Calculated properties

Calculations on LuScRh2 in Fm-3m with DFT (r2SCAN) yield an average volume per atom of 17.6 Å³ per atom.

Calculations on IrSn3S in C2/c with r2SCAN+rVV10 yield an average volume per atom of 23.6 Å³ per atom.

Calculations on Ag7Cd4InGe4S16 in P1 with DFT (r2SCAN) yield an average volume per atom of 23.3 Å³ per atom.

Calculations on lanthanum dimolybdate (La2Mo2O9) in P1 with DFT (r2SCAN) yield an average volume per atom of 14.3 Å³ per atom.

As measured, PbTiO3 (P4mm) has a volume of 12.63 Å³/atom (diffraction). Calculations on lead(II) titanate (PbTiO3) in R-3 with r2SCAN+U+rVV10 yield an average volume per atom of 15.3 Å³ per atom.

With DFT (r2SCAN), we obtain for Ag2CdGeTe2S2 in C2 an average volume per atom of 27.1 Å³ per atom.

Calculations on Sc2Hf3Ge4 in Pnma with r2SCAN+rVV10 yield an average volume per atom of 19.1 Å³ per atom.

With r2SCAN+rVV10, we obtain for GaSb24As7S48 in Cm an average volume per atom of 24.4 Å³ per atom.

Calculations on CdAl4Sb4S in R3m with r2SCAN+rVV10 yield an average volume per atom of 28.4 Å³ per atom.

Calculations on Th4Ge3N2 in C2/m with r2SCAN+rVV10 yield an average volume per atom of 23.7 Å³ per atom.

Calculations on LaBi3Se6 in P2_1/m with r2SCAN+rVV10 yield an average volume per atom of 29.2 Å³ per atom.

With DFT (r2SCAN), we obtain for GeIrSe in P2_1 an average volume per atom of 18.1 Å³ per atom.

Calculations on Y4N3 in C2/m with DFT (r2SCAN) yield an average volume per atom of 17.2 Å³ per atom.

Measurements on Zn3O(SO4)2 (P21/m) find a volume of 12.29 Å³/atom (diffraction). With r2SCAN+rVV10, we obtain for zinc oxysulphate (Zn3O(SO4)2) in P2_1/m an average volume per atom of 12.1 Å³ per atom.

With r2SCAN+U, we obtain for CaV3O8 in C2/m an average volume per atom of 13.3 Å³ per atom.

Calculations on YZr2P3 in Immm with DFT (r2SCAN) yield an average volume per atom of 19.7 Å³ per atom.

Calculations on Sc5Hf5Si6 in Amm2 with r2SCAN+rVV10 yield an average volume per atom of 18.5 Å³ per atom.

Calculations on Mg2ZnTe3 in Cc with r2SCAN+rVV10 yield an average volume per atom of 31.6 Å³ per atom.

With DFT (r2SCAN), we obtain for Cr5Al2C3 in R-3m an average volume per atom of 10.8 Å³ per atom.

Measurements on Pt3Sn (Pm-3m) find a volume of 16.00 Å³/atom (diffraction). With DFT (r2SCAN), we obtain for L12 Pt3Sn in Pm-3m an average volume per atom of 16.3 Å³ per atom.

With DFT (r2SCAN), we obtain for V2Pd3 in I4/mmm an average volume per atom of 14.6 Å³ per atom.

With DFT (r2SCAN), we obtain for Cd24Zn7TiO32 in Cm an average volume per atom of 15.1 Å³ per atom.

With r2SCAN+rVV10, we obtain for Cu15Mg8Ge8NbTe32 in I-4 an average volume per atom of 28.4 Å³ per atom.

Experiment gives Sr2CuO2Cl (P3121) a volume of 21.34 Å³/atom (diffraction). Calculations on Sr2CuO2Cl in R-3m with DFT (r2SCAN) yield an average volume per atom of 21.2 Å³ per atom.

Calculations on CaLa2GeO6 in R-3 with hybrid DFT (HSE06) yield an average volume per atom of 13.1 Å³ per atom.

Experimentally, ZnRh2O4 (Fd-3m) has a volume of 11.12 Å³/atom (diffraction). With hybrid DFT (HSE06), we obtain for spinel zinc rhodate an average volume per atom of 11.0 Å³ per atom.

Calculations on Li4V5O10 in P-1 with r2SCAN+U yield an average volume per atom of 9.4 Å³ per atom.

With DFT (r2SCAN), we obtain for Er2Rh3Ge in R-3m an average volume per atom of 17.2 Å³ per atom.

With DFT (r2SCAN), we obtain for Zn5SeS4 in I-4m2 an average volume per atom of 20.2 Å³ per atom.

With DFT (r2SCAN), we obtain for TiRuO4 in Cmmm an average volume per atom of 10.6 Å³ per atom.

With r2SCAN+rVV10, we obtain for KLaCuTe4 in P4/nmm an average volume per atom of 29.9 Å³ per atom.

With DFT (r2SCAN), we obtain for BeZnSi2P4 in C2 an average volume per atom of 17.8 Å³ per atom.